First-principles data

Q: What does GGA-PBE give for neutral Si on the Ge site (Si_Ge) (site 6 of 6) in Ge3Si (P3m1) (Si-rich case, periodic cell with 32 atoms) (remark: doubtful: it includes the strain energy of another functional's geometry)?
A: The formation energy is 0.03 eV.

Q: What does r²SCAN+D3(BJ) give for an atomically thin sheet of InGa2Se3 (Cm) (1L)?
A: The cleavage energy is 0.26 J/m².

Task: estimate the GGA-PBEsol result for FeNiB2 (Pmn2_1) (remark: doubtful).
Answer: density of states within about 0.2 eV of the Fermi level 0.390 states/eV per atom

Q: What does rev-vdW-DF2 give for a Cu-for-Mn substitution (Cu_Mn) in H2MnO2 (C2/m) (1/6 substitution)?
A: The net spin moment of the cell is 4 μB and the largest spin moment on one atom is 4.458 μB.

Q: What does GGA-PBE give for SnSi3Ge4 (Amm2)?
A: The volume is 23.8 Å³ per atom.

Task: estimate the RPBE result for ZnCdSnO4 (Pmc2_1) (remark: doubtful: it includes the strain energy of another functional's geometry).
Answer: formation energy -1.19 eV per atom

Q: What does HSE06@PBE give for an atomically thin sheet of TlGaSSe?
A: The calculated widest gap near the Fermi level is 1.181 eV and the calculated gap between filled and empty levels is 1.181 eV.

Task: estimate the GGA-PBE result for the (110) surface of NiAg (Pm-3m) (4.2 Å film) (remark: doubtful: it includes the strain energy of another functional's geometry).
Answer: surface energy 1.22 J/m²

Q: What does revPBE give for the TiAlAs(010) surface (Fdd2) (slab thickness = 8.9 Å)?
A: The work function is 3.72 eV.

Q: What does GGA-PBEsol give for the Sr2MgH6(10-10) surface (P-3m1) (slab thickness = 4.7 Å)?
A: The calculated smallest direct gap is 1.215 eV.

Q: What does PET-OMat-S (machine-learned potential) give for NaLiH2 (P4/mmm)?
A: The energy of mixing from LiH and NaH in the Fm-3m structure is 67.09 meV/atom.

When CsPbI3 (Pnma) is measured, the formation enthalpy is -538.9 kJ/mol, or -1.117 eV/atom (solution calorimetry in DMSO).
Q: What does PET-MAD-S 1.6 (machine-learned potential) give for tetragonal CsPbI3?
A: The formation energy is -1.34 eV per atom.

Task: estimate the GGA-PBEsol result for InGa2Al3As4P2 (P1).
Answer: density 4.251 g/cm³, mean distance to the nearest neighbour 2.410 Å, lattice constant a 6.919 Å, lattice constant b 6.939 Å, lattice constant c 6.940 Å and mean distance from P to its 4 nearest neighbours 2.398 Å

Q: What does PBE+D3(BJ) give for an atomically thin sheet of Pt2S2SeTe (P3m1) (2-layer-thick film) (remark: doubtful)?
A: The density of states within about 0.2 eV of the Fermi level is 0.172 states/eV per atom.

Q: What does GGA-PBE give for Ge3SnSi2N8 (Pm)?
A: The mean distance from Si to its 4 nearest neighbours is 1.765 Å and the mean distance from Sn to its 4 nearest neighbours is 1.999 Å.

Task: estimate the rev-vdW-DF2 result for an atomically thin sheet of SnGeSe2 (Pmc2_1) (2-layer-thick film) (remark: doubtful).
Answer: ionization energy 4.92 eV

Task: estimate the r²SCAN result for a P-for-S substitution (P_S) (next to 1 Sn and 2 Zr) in a sheet of ZrSn2S6 (5.56% P-doped) (remark: doubtful).
Answer: work function 6.52 eV

Task: estimate the PBE+D3 result for K6BiSbS8 (Cm) (remark: doubtful).
Answer: volume 29.2 Å³ per atom

Task: estimate the r²SCAN+rVV10 result for SnBiSbTe4 (R3m).
Answer: electron effective mass 0.17 electron masses

Q: What does PET-OMat-S (machine-learned potential) give for the PbSi2C3(100) surface (Imm2) (slab thickness = 9.8 Å)?
A: The surface energy is 1.90 J/m².

Task: estimate the vdW-DF-cx result for the Heusler NbRu2Al(110) surface (slab thickness = 8.6 Å).
Answer: calculated band gap 0.00 eV

Q: What does GGA-PBE give for Ca2ScVO6 (I4/m)?
A: The electron effective mass is 1.00 electron masses.

Task: estimate the PW91 result for the (11-20) surface of BeZnO2 (P3m1) (5.9 Å film).
Answer: ionization energy 6.19 eV

Q: What does r²SCAN give for the ZrSi2(001) surface (Cmcm) (slab thickness = 5.5 Å) (remark: doubtful: it includes the strain energy of another functional's geometry)?
A: The surface energy is 1.69 J/m².

Task: estimate the GGA-PBE result for InCu3O2 (R-3m).
Answer: bulk modulus 47 GPa

Task: estimate the GW (G0W0@PBE) result for Na2MgSe2 (P-4m2).
Answer: calculated band gap 3.86 eV

Q: What does GGA-PBEsol give for the (100) surface of In2Al2S5O (C2) (18.1 Å film)?
A: The mean distance to the nearest neighbour is 2.223 Å, the distance between the film's outermost nuclei is 16.74 Å and the shortest distance between two atoms is 1.897 Å.

Task: estimate the GGA-PBEsol result for a neutral Ga vacancy (V_Ga) in YGa3 (P6_3/mmc) (Ga-rich case, periodic cell with 24 atoms).
Answer: formation energy 1.39 eV

Q: What does DFT-LDA give for a neutral Mo vacancy (V_Mo) (site 2 of 2) in TiMo2TaS8 (Pmm2) (vs. pure elements, 24 atoms/cell) (remark: doubtful: it includes the strain energy of another functional's geometry)?
A: The formation energy is 5.67 eV.

Task: estimate the GGA-PBE result for ScIn3N4 (Pm-3m).
Answer: highest zone-centre vibration of the computed cell 469.6 cm⁻¹ and energy of mixing from ScN and InN in the Fm-3m structure 56.06 meV/atom

Q: What does GGA-PBE give for Zn substituting for Al in LaScBiAlO6 (R3) (1 in 4)?
A: The calculated widest gap near the Fermi level is 2.282 eV and the calculated gap between filled and empty levels is 0.000 eV.

Q: What does PET-MAD-S 1.6 (machine-learned potential) give for a neutral Sn vacancy (V_Sn) (3-fold site) in Mg2Sn2As3 (R3m) (vs. pure elements, 28 atoms/cell)?
A: The formation energy is 0.88 eV.